In experiments on SnO (P4/nmm), the bulk modulus is 35 GPa (powder, energy-dispersive X-ray diffraction under pressure). r²SCAN+rVV10 predicts that SnO [Pca21] has a bulk modulus of 21 GPa.

PET-OMat-S+D3(BJ) (machine-learned potential) predicts that Zr2HfSe6 [P-31c] has a bulk modulus of 41 GPa.